hybrid DFT (HSE06) predicts that TiGe (F-43m) (in the SnGe lattice) has a theoretical minimum direct band gap of 0.940 eV.

HSE06@PBE gives soda niter (NaNO₃) (6 GPa) a theoretical minimum direct band gap of 5.580 eV.

HSE06@PBE predicts that CdZnGe2O6 (R3) has a theoretical minimum direct band gap of 3.771 eV.

In experiments on BiOCl (P4/nmm), the smallest direct gap is 3.5 eV (298 K, optical absorption). HSE06@PBE gives matlockite-type BiOCl a theoretical minimum direct band gap of 4.092 eV.

DFT-PBEsol predicts that CoCO3 (R-3c) (remark: doubtful: the gap is so narrow that the bands may be crossed or inverted) has a theoretical minimum direct band gap of 0.158 eV.

PBE+D3(BJ) predicts that GaInS₂ (P-6m2) (in the InGaSe₂ lattice) has a theoretical minimum direct band gap of 0.581 eV.

B3LYP gives CuLi₃O₃ (P4₂/mnm) (ε_biax = +3% in the (001) plane, all other strains zero) a theoretical minimum direct band gap of 3.157 eV.

Measurements on TiO2 (anatase, I41/amd) find a smallest direct gap of 3.98 eV (experiment quoted from earlier work). DFT-PBEsol predicts that fluorite TiO₂ (Fm-3m) has a theoretical minimum direct band gap of 1.814 eV.

HSEsol predicts that sinoite (Si₂N₂O) (8 GPa) has a theoretical minimum direct band gap of 7.136 eV.

DFT (LDA) predicts that MgCd2HgSe4 (Cm) has a theoretical minimum direct band gap of 0.386 eV.

PBEsol+D3(BJ) gives GaAlN2 (P3m1) a theoretical minimum direct band gap of 2.603 eV.

PBEsol+D3(BJ) gives Ga₂InP₃ (Imm2) (8 GPa) a theoretical minimum direct band gap of 1.545 eV.

HSE06@PBE gives Sr₃BaSi₄N₈ (Cm) a theoretical minimum direct band gap of 4.126 eV.

DFT-PBEsol predicts that Cd₅S₃Se₂ (R3m) (8 GPa) has a theoretical minimum direct band gap of 0.806 eV.

When La2O3 (C-form, Ia-3) is measured, the optical gap is 5.6 eV (film, onset of strong absorption, UV absorption edge). GW (G0W0 from PBE) gives hexagonal La2O3 (P-3m1) a theoretical minimum direct band gap of 5.532 eV.

HSE06@PBE gives SnSi5 (P3m1) a theoretical minimum direct band gap of 0.950 eV.